DFT results

At the DFT-HSE06 level, 4Ha-TaSe2 shows a calculated Eg of 0.00 eV. As measured, TaSe2 (P63/mmc) has a band gap of 0 eV (a metal, no gap).

At the DFT-r2SCAN level, cesium strontium hydride (CsSrH3) in Pm-3m shows a H2 removal energy averaged over the entire H2 content of 1.67 eV per molecule and a total releasable H2 content by weight of 1.35 %.

According to DFT-r2SCAN, thorium niobium carbide (ThNb2C2) in C2/c has a shear elastic modulus of 56 GPa and a modulus of elasticity of 152 GPa.

At the r2SCAN+rVV10 level, intermetallic NbW4 in C2/m shows a mass per unit volume of 17.07 g cm⁻³, a formation energy with respect to competing phases of 8 meV/atom, a cohesive energy (E_coh) of 8.12 eV per atom and a DOS(EF) of 0.36 per eV per atom.

According to r2SCAN+rVV10, wurtz-stannite Ag2CdSiS4 has an average volume per atom of 21.9 Å3/atom.

According to r2SCAN+rVV10, As2TeSe2 in C2/m has a magnetic moment of 0.00 Bohr magnetons per atom.

At the HSE06 with spin-orbit coupling level, magnesium bismuth nitride (Mg2BiN) in R-3m shows a calculated Eg of 0.00 eV.

According to DFT-r2SCAN, the Zn4MnSe4S(010) surface in Imm2 (alternative slab cut) has an E_surf of 0.44 J m-2.

At the DFT-r2SCAN level, CrRu in P63/mmc shows a compression modulus of 296 GPa.

According to r2SCAN+U, Fe5SiO8 in R3m has a resultant moment per magnetic site with spin orientations relaxed of 2.40 Bohr magnetons.

According to r2SCAN+rVV10, a (0001)-oriented surface of lithium niobium oxide (LiNbO2) in P6_3/mmc has an IP of 1.50 eV.

According to DFT-HSE06, As4S in Pmma has a calculated smallest direct band-gap energy Eg,dir of 1.01 eV.

According to r2SCAN+U, zinc manganese iron oxide (Zn3MnFe8O16) in P-4m2 has an average volume per atom of 10.8 Å3/atom.

At the the RPA on formation and cohesion (on r2SCAN's orbitals) level, intermetallic Mg2Pt3Sn2 in R3m shows a cohesive energy E_coh from ACFDT-RPA of 4.44 eV per atom.

According to r2SCAN+U+rVV10, magnesium zinc vanadium oxide (MgZn3V4O14) in P1 (without spin polarization) has an average volume per atom of 12.9 Å3/atom.

According to PBEsol+DMFT at 600 K with a fixed double counting, paramagnetic, intermetallic HfCoSn in P-62m has an energy gap from paramagnetic DMFT of 0.0 eV, a DMFT mass enhancement of 1.33, a Sommerfeld coefficient γ per formula unit from DMFT of 3.0 mJ/(mol K²), a largest instantaneous local magnetic moment along one axis from DMFT of 1.44 Bohr magnetons and a largest long-lived local moment along one axis in paramagnetic DMFT of 0.20 Bohr magnetons.

According to DFT-r2SCAN, calcium iron oxide (Ca3Fe2O7) in Cmc2_1 (remark: the magnetic order is undecided) has a site magnetic moment (max.) of 3.13 Bohr magnetons, a saturation magnetization of 0.00 T, a modulus of the electron spin polarization P(EF) of 0.00 % and a magnetic energy difference ΔE = E_other − EFM (lowest-energy other order) of -1 meV per magnetic atom.

According to r2SCAN+U, mercury molybdenum oxide (Hg2Mo2O7) in P2/c has a magnetic moment of 0.00 Bohr magnetons per atom.

According to DFT-r2SCAN, copper magnesium iron oxide (Cu3MgFe2O8) in R-3m has an average volume per atom of 10.1 Å3/atom.

According to G0W0@r2SCAN, rubidium tin telluride (Rb2SnTe5) in I4/mcm has a calculated difference between the direct and fundamental G0W0 band gaps without excitonic effects of 0.00 eV.

According to r2SCAN+rVV10, KSrP3O9 in P-1 has an average volume per atom of 14.0 Å3/atom.

According to DFT-r2SCAN, the (111) surface of Cs2TiS3 in Cmcm has an E_surf of 0.20 J m-2.

At the r2SCAN+rVV10 level, Tl4SI2 in Pbam shows a magnetic moment of 0.00 Bohr magnetons per atom.

At the DFT-r2SCAN level, SrLaZnRuO6 in P21 shows a site magnetic moment (max.) of 1.53 Bohr magnetons, a saturation magnetization of 0.00 T and a magnetic energy difference ΔE = E_other − EFM (lowest-energy other order) of -17 meV per magnetic atom.